CaBe2Sb2 (P-3m1) by HSE06 hybrid DFT → calculated band gap 0.8 eV
Ga3AlO6 (R3) by HSE06 hybrid DFT → calculated band gap 5.3 eV; vs expt.: Al0.5Ga1.5O3 (alloy, monoclinic beta, C2/m): band gap = 5.15 eV (film, XPS energy loss onset)
AlTi4Ge2AsO16 (Pmma) by r²SCAN+rVV10 → calculated band gap 1.7 eV
Ra9Hg2Se9 (I4/mmm) by DD-r²SCANH with r²SCAN's spin-orbit coupling → calculated band gap 1.9 eV
Li2AgSb (Cmcm) by r²SCANh → calculated band gap 0.8 eV
RbLa2O2 (I4/mmm) by r²SCAN+rVV10 → calculated band gap 0.0 eV
MgIn3Te4 (Pm-3m) by r2SCAN meta-GGA → calculated band gap 0.0 eV
Pb2IrO4 (Pbam) by HSE06 hybrid DFT → calculated band gap 0.0 eV